Simulation summary

* Heusler Co2FeSi, -3.6% uniaxial strain parallel to [001]: DFT-LDA mean density of states in a window of roughly ±0.2 eV centred on EF 1.346 states/eV per atom, mean Fermi velocity ⟨vF⟩ 2.003 10⁵ m/s, spin polarization ratio near the Fermi energy -66.18 %, maximum local spin moment 2.439 μ_B, energy difference ΔE with respect to the unstrained lattice 2.800 meV/atom, uniaxial stress (tension positive) -3.025 GPa [measured: unstrained Co2FeSi (L2_1 full Heusler, Fm-3m): ordered moment = 2.6 μB (for Fe, 300 K, XMCD at L2)]
* W3Ge4Si2 in C222, #21: DFT (PBEsol) wavenumber of the lowest-lying optical phonon at the Brillouin zone centre (negative if imaginary) 115.5 cm^-1
* WC-type TaC, [11-20]–[1-100] shear strain: +3.38%: DFT (PBEsol) wavenumber of the lowest-lying optical phonon at the Brillouin zone centre (negative if imaginary) 500.6 cm^-1
* Hg2AsI2 in P-1, #2: r2SCAN+D3(BJ)-ATM enthalpy of formation -0.39 eV atom⁻¹